First-principles data

We ran r2SCAN meta-GGA on Y2Sc2Se3S in Pm and found that its mass per unit volume is 5.166 g/cc, its average nearest-neighbor distance is 2.680 Å, its unit-cell edge length a is 6.673 Å, its lattice constant b is 3.838 Å, its unit cell dimension c is 7.096 Å and its conventional-cell β is 108.3 °.

When bcc tantalum is calculated with optB86b-vdW, the cell volume per atom is 18 Å³ per atom. As measured, it has a volume of 18.06 Å³/atom (diffraction).

We ran DFT (PBEsol) on Au3CuCl4 in I-42m (remark: without LO-TO splitting) and found that its highest-frequency Γ mode without LO–TO splitting is 242 cm^-1.

We ran r2SCAN meta-GGA on monoclinic Ta₅Ti in C2/m and found that its cell volume per atom is 18 Å³ per atom.

We ran mBJ on orthorhombic CaFH₃K₂ in Immm and found that its harmonic average of the effective mass of holes over crystal directions is 3.640 mₑ.

We ran HSE06 hybrid DFT on hexagonal zinc telluride in P6₄22 (+2.4% (112̄0) biaxial strain, out-of-plane dimension fixed) (remark: without LO-TO splitting) and found that its highest-frequency Γ mode without LO–TO splitting is 177 cm^-1. Measurements on unstrained ZnTe (zinc blende, F-43m) find a highest zone-centre phonon of 177 cm⁻¹ (single crystal, 300 K, off-resonance Raman).

We ran DFT (PBEsol) on tetragonal Hg₂SeTe in I4̄2d and found that its elastic stiffness constant C44 is 21.55 GPa, its Hill-averaged Poisson ratio is 0.361, its aggregate compressional wave velocity V_P is 2.864 km/s, its transverse wave speed c_T in a polycrystalline solid is 1.335 km/s and its Debye temperature from elastic constants is 141.4 K.

When Pd3Nb2O8 in P-1 is calculated with DFT (PBEsol) (remark: without LO-TO splitting), the highest-frequency Γ mode without LO–TO splitting is 766 cm^-1.

When rhombohedral Cd₄HgSSe₄ in R3m ((0001)-plane biaxial strain: +0.8%) is calculated with Stillinger-Weber (force field) (remark: without LO-TO splitting), the highest-frequency Γ mode without LO–TO splitting is 354 cm^-1.

When KH2N in P21/m is calculated with DFT (PBEsol), the calculated energy band gap is 2.2 eV.

When orthorhombic BiLi₂Rb₄Sb in Amm2 (uniaxial strain ε = -1.5% along [001]) is calculated with rev-vdW-DF2, the E(ε) − E(0) is 0.473 meV per atom and the applied uniaxial stress (σ > 0 for tension) is -0.246 GPa.

We ran SCAN+rVV10 on orthorhombic PbSi in Iba2 and found that its DOS near E_F (about ±0.2 eV) is 0.255 states/eV per atom.

When trigonal BaMg₂Sb₂ in P3̄m1 is calculated with SevenNet-0 (machine-learned potential), the cell volume per atom is 33 Å³ per atom. Measurements on BaMg2Sb2 (P-3m1) find a volume of 31.92 Å³/atom (diffraction).

When cubic TeV₃ in Pm3̄m is calculated with DFT (PBEsol), the elastic stiffness constant C44 is 97.96 GPa, the Drude plasma energy ħω_p averaged over directions is 4.096 eV, the product of resistivity and electron mean free path, averaged over directions is 9.408 10⁻¹⁶ Ω m² and the Hill-averaged Poisson ratio is 0.397.

When wurtzite boron phosphide in P6₃mc is calculated with r²SCAN0, the calculated energy band gap is 2.5 eV. When BP (phase not stated) is measured, the band gap is 2.1 eV (indirect, approximate).

When ZrTiN2O in Fmm2 is calculated with r²SCAN+D3(BJ)-ATM, the cell volume per atom is 16 Å³ per atom.

When monoclinic CuInSn in P2₁/m is calculated with HSE06 hybrid DFT, the calculated energy band gap is 0.0 eV.

We ran SCAN on orthorhombic Al₃AsGaP₂Sb in Pmm2 and found that its formation energy per atom is -0.5 eV per atom.

We ran HSE06 hybrid DFT on cubic CuIr₂Sn in Fm3̄m and found that its lowest zone-center optical phonon frequency (negative if imaginary) is 137.6 cm^-1.

We ran DFT-LDA on Rh5Mg in Cmmm and found that its DOS near E_F (about ±0.2 eV) is 1.184 states/eV per atom.

When tetragonal CaSbSn₂ in P4/mmm ((001)-plane biaxial strain: -1.5%) is calculated with DFT (PBEsol), the lowest zone-center optical phonon frequency (negative if imaginary) is 62.10 cm^-1.

When monoclinic Bi₂S₃SbSc₆ in C2/m is calculated with DFT-LDA, the DOS near E_F (about ±0.4 eV) is 0.551 states/eV per atom.

We ran r²SCAN+rVV10 on TiCoAgCu in P4mm and found that its DOS near E_F (about ±0.2 eV) is 0.859 states/eV per atom and its average band velocity magnitude at E_F is 2.395 10⁵ m/s.

When monoclinic Cl₂HgO₂Sn₂ in C2/m is calculated with r²SCAN+rVV10 (remark: without LO-TO splitting), the highest-frequency Γ mode without LO–TO splitting is 502 cm^-1.